GGA-PBEsol run on WSTe [R3m], +1% biaxial strain in the (0001) plane finished: calculated smallest direct gap = 1.458 eV
GGA-PBE run on Cd1 Mg1 Te2 [P3m1], under biaxial strain of +1.6% in the (0001) plane, other dimensions fixed finished: calculated smallest direct gap = 1.287 eV
GW (G0W0@PBE) run on zinc-blende AlP, under +1.5% shear between [110] and [001] finished: calculated smallest direct gap = 4.012 eV; vs experimental value: unstrained AlP (F-43m): smallest direct gap 3.62 eV
GGA-PBEsol run on 4H-ZnS, initial space group P63mc, form 1 finished: calculated smallest direct gap = 2.121 eV; vs experimental value: band gap 3.85 eV (4H)
HSE06@PBE run on Ga3AlN4 [P-43m] finished: calculated smallest direct gap = 3.651 eV; vs experimental value: Ga3AlN4 (alloy, P63mc): band gap 3.95 eV (film, 106 nm, 300 K, spectroscopic ellipsometry)
PW91 run on Ba3SnO4, sheet, -1% uniaxial strain along a shortest lattice vector finished: calculated smallest direct gap = 1.022 eV
PBEsol+D3 run on cubic Li2S finished: calculated smallest direct gap = 4.063 eV
GGA-PBE run on Ba2ZrTiO6 [P4/mmm] finished: calculated smallest direct gap = 2.064 eV
HSE06@PBE run on Bi1 Sb1 Te3 [P3m1], under 2 GPa pressure finished: calculated smallest direct gap = 0.356 eV
r²SCAN run on Hf1 O4 Zr1 [I-4m2] finished: calculated smallest direct gap = 4.805 eV
DFT-LDA run on Al3 As2 Sb1 [P3m1], biaxial ε_∥ = -1%, (0001) plane finished: calculated smallest direct gap = 0.509 eV
HSE run on Cd2 Hg1 S2 Se1 [P3m1] finished: calculated smallest direct gap = 0.853 eV
r2SCAN+D3(BJ) run on gamma-Si3N4 [Fd-3m] finished: calculated smallest direct gap = 4.087 eV; vs experimental value: band gap 4.8 eV (cubic spinel, powder, soft X-ray absorption and emission spectroscopy)
GW (G0W0@PBE) run on ScTaO4 [P-4m2] finished: calculated smallest direct gap = 4.088 eV
GW (G0W0@PBE) run on Hf1 S1 Se1 [P2_1/m], uniaxial strain ε = -0.8% along [001] finished: calculated smallest direct gap = 1.423 eV
HSE run on S1 Se1 Sn1, nanosheet finished: calculated smallest direct gap = 1.949 eV
r2SCAN+rVV10 run on Mo1 S3, nanosheet finished: calculated smallest direct gap = 1.529 eV
GGA-PBEsol run on As2 Ga3 P1 [Imm2] finished: calculated smallest direct gap = 0.847 eV
GGA-PBE run on C1 Ga2 S1 [P3m1], biaxial ε_∥ = +3.6%, (10-10) plane finished: calculated smallest direct gap = 0.852 eV
HSE run on O4 Si1 Ti1 [P-3m1] finished: calculated smallest direct gap = 4.944 eV
mBJ run on Al1 Cu2 O4 Sc1 [C2/m], +1% strain along the [010] axis, no transverse cell relaxation finished: calculated smallest direct gap = 2.207 eV
GGA-PBEsol run on Ge2 La1 O8 Ta1 [I-4m2] finished: calculated smallest direct gap = 3.069 eV
GW (G0W0@PBE) run on cubic perovskite BaZrO3 finished: calculated smallest direct gap = 4.769 eV; vs experimental value: smallest direct gap 5.3 eV (cubic perovskite, Gamma-Gamma)
WC run on Al1 Cu1 O2 [Pna2_1] finished: calculated smallest direct gap = 0.684 eV
GGA-PBEsol run on Ge2 O6 Sn1 [C2], lattice fixed to that of SnSi2O6 finished: calculated smallest direct gap = 2.657 eV
HSE06@PBE run on GeSi2O6 [C222], -0.5% biaxial strain in the (001) plane finished: calculated smallest direct gap = 6.615 eV
DFT-LDA run on La2 O10 Ti3 Zn1 [I-4m2], under 12 GPa pressure finished: calculated smallest direct gap = 2.055 eV
PBE0 run on Ge1 N8 Si4 Zr1 [I-4] finished: calculated smallest direct gap = 4.393 eV
HSE06@PBE run on Cd1 Te1, uniaxial strain ε = -3% along [111] finished: calculated smallest direct gap = 1.163 eV; vs experimental value: unstrained Cd1 Te1 (F-43m): band gap 1.45 eV (298 K)
r2SCAN0 run on Bi2 Ca1 Mg2 [P-3m1], uniaxial strain ε = -1% along [1-100] finished: calculated smallest direct gap = 2.137 eV
HSE06@PBE run on Cd1 S1 Se1 Zn1 [R3m], lattice fixed to that of HgZnSSe finished: calculated smallest direct gap = 1.884 eV; vs experimental value: Cd0.5Zn0.5S0.5Se0.5 (wurtzite, P63mc): band gap 2.45 eV (film, 300 K, optical transmission)
vdW-DF-cx run on N2 Si1 Zn1 [P3m1] finished: calculated smallest direct gap = 0.740 eV